1. Y2Sc5N7 (C2/m): PET-MAD-S 1.6+D3(BJ) (machine-learned potential) ΔHf -2.20 eV/atom
2. GeS (R3m), (11-20)-oriented surface, t_film = 11.3 Å: BLYP electron affinity (EA) 3.70 eV [experiment: GeS (Pnma): electron affinity = 4.11 eV (photoemission ionisation energy minus band gap)]
3. FeS (Pnma), (001)-oriented surface, t_film = 5.6 Å: MACE-MPA-0 (machine-learned potential) E_surf 0.46 J m-2
4. ScInAlN3 (P3m1), neutral In-on-Al antisite (In_Al), supercell of 24 atoms: DFT-PBE theoretical widest DOS gap near the Fermi level EF 1.669 eV, theoretical HOMO-LUMO gap 1.669 eV